Crystal & Symmetry & System & Functional & Remark & Result & expt. \\
\hline
Cs$_3$TeO$_4$H & P$\bar{4}$3m & - & MACE-MPA-0 (machine-learned potential) & - & volume 27.0 Å³/atom & - \\
CaZn$_2$SeO$_6$ & R$\bar{3}$ & lattice parameters set to CaZn$_2$TeO$_6$ values & PBEsol & - & lowest optical phonon at the zone centre (negative if imaginary) 31.66 cm⁻¹; mean electronic relative permittivity 4.293; long-wavelength refractive index (mean over directions) 2.072; birefringence (extraordinary less ordinary index) -0.209 & - \\
ordered InP$_{0.4}$As$_{0.6}$ & Cm & - & r2SCAN+D3(BJ)-ATM & - & volume 27.0 Å³/atom & - \\
C$_6$N$_4$ & P2$_1$/c & under 0.5 GPa pressure & r2SCAN+D3(BJ) & - & longest distance from C to its first shell of neighbours 1.417 Å; change in volume -4.320 % & - \\
FeSi$_2$ & Fm$\bar{3}$m & (001)-plane biaxial strain: +1.2% & LDA & - & volume 12.6 Å³/atom & unstrained FeSi2 (P4/mmm): volume = 12.88 Å³/atom (diffraction) \\
CdAlAsSe & R3m & - & PBEsol & doubtful & mean electronic relative permittivity 8.813; long-wavelength refractive index (mean over directions) 2.969 & - \\
PdSnBi2 & Cmmm & on the lattice of PdSnSb2 & r2SCAN-L & - & density of states within about 0.2 eV of the Fermi level 0.557 states/eV per atom & - \\
HfPtSi & P6$_3$mc & - & PET-OMat-S (machine-learned potential) & - & elastic constant C44 86.05 GPa; Poisson's ratio (Hill average) 0.312; longitudinal speed of sound in a polycrystal 4.455 km/s; transverse speed of sound in a polycrystal 2.326 km/s; elastic Debye temperature 301.2 K & - \\
YScCu & P4/nmm & - & MACE-MPA-0 (machine-learned potential) & - & volume 23.2 Å³/atom & - \\
Sc2In2AlN5 & R-3m & at 4.5 GPa & PBEsol & without LO-TO splitting & highest zone-center phonon frequency 676 cm-1 & - \\
SrAs$_3$ & C2/m & - & MS0 & - & computed band gap 0.00 eV & - \\
LuOs$_2$Si$_2$ & I4/mmm & - & PBEsol & - & elastic Debye temperature 341.6 K & - \\
MgCu & P4/mmm & - & PET-MAD-S 1.6 (machine-learned potential) & - & volume 15.2 Å³/atom & - \\
VBiTe & Pmn21 & - & HSE06 & not the ground state & volume 26.8 Å³/atom & - \\
Ti$_3$IrPdIn$_3$ & P$\bar{6}$ & - & PET-MAD-S 1.6 (machine-learned potential) & - & bulk modulus 120 GPa & - \\
ZnHfSb & P4/nmm & - & LDA & - & density of states within about 0.2 eV of the Fermi level 0.389 states/eV per atom & - \\
NiAuBi$_3$ & P2$_1$/m & [010], [001] shear strain component = +4.5% & HSE06 & - & computed band gap 0.00 eV & - \\
InAl$_2$P$_2$As & I$\bar{4}$m2 & - & PBEsol & - & elastic constant C13 57.75 GPa; elastic constant C33 108.4 GPa; elastic constant C44 50.60 GPa; Poisson's ratio (Hill average) 0.280; Vickers hardness (empirical estimate) 5.867 GPa; longitudinal speed of sound in a polycrystal 5.847 km/s & - \\
Ti$_2$TaMo$_3$ & Cmmm & - & TM & - & formation energy -0.06 eV/atom & - \\
ordered Ag$_2$Si$_{0.5}$Ge$_{0.5}$Te$_3$ & Cm & - & r2SCAN+rVV10 & - & volume 30.4 Å³/atom & - \\
HgAl2 & Fm-3m & on the lattice of AuAl2 & LDA (VWN) & - & density of states within about 0.2 eV of the Fermi level 0.241 states/eV per atom; mean Fermi velocity 9.243 10⁵ m/s & - \\
ZnTe & P6422 & +1.2% biaxial strain in the (11-20) plane & PBEsol & - & volume 25.5 Å³/atom & unstrained ZnTe (F-43m): volume = 28.22 Å³/atom (diffraction) \\
ε-Cu$_3$Sn & Pmmn & - & SevenNet-l3i5 (machine-learned potential) & without LO-TO splitting & highest zone-center phonon frequency 211 cm-1 & - \\
LuCuS$_2$ & P$\bar{4}$2$_1$m & - & optB88-vdW & doubtful: the cell isn't fully relaxed & formation energy -1.58 eV/atom & - \\
L21 Co$_2$FeAl & - & (001)-plane biaxial strain: -1% & PBEsol+SOC & - & net magnetic moment 1.23 μB/atom & unstrained Co2FeAl (Fm-3m): saturation moment per atom = 1.38 μB (at 4.2 or 5 K) \\
AlNbO$_4$ & F$\bar{4}$3m & - & PBEsol & - & lowest optical phonon at the zone centre (negative if imaginary) 45.42 cm⁻¹; mean electronic relative permittivity 2.314; long-wavelength refractive index (mean over directions) 1.521; birefringence (extraordinary less ordinary index) 0.000 & - \\
In$_2$AlNAs$_2$ & P3m1 & - & SevenNet-l3i5 (machine-learned potential) & without LO-TO splitting & highest zone-center phonon frequency 616 cm-1 & - \\
Cs$_5$AuO$_2$Se & P4/mmm & lattice parameters set to Cs$_5$AuO$_2$Te values & HSE06 & - & mean distance to the nearest neighbour 2.772 Å; mean distance from the Se site to its 12 nearest neighbours 4.032 Å & - \\
Sc3InAl2N6 & P-3m1 & - & SCAN0 & - & computed smallest direct gap 4.312 eV & - \\
ordered Zn$_{0.25}$Hg$_{0.75}$Se$_{0.25}$Te$_{0.75}$ & R3m & - & r2SCAN & without LO-TO splitting & highest zone-center phonon frequency 190 cm-1 & - \\
tetragonal SrCuO$_2$ & - & (001)-plane biaxial strain: +0.8% & PET-OMAD-S (machine-learned potential) & - & energy relative to the unstrained cell 1.790 meV/atom; mean in-plane stress, positive in tension 2.744 GPa & - \\
MgYAuGa & F$\bar{4}$3m & +1% uniaxial deformation along [110] & r2SCAN & - & density 7.722 g/cm³; mean distance to the nearest neighbour 2.967 Å; shortest distance from Y to its first shell of neighbours 2.976 Å; longest distance from Y to its first shell of neighbours 2.989 Å; mean transverse strain -0.303 % & - \\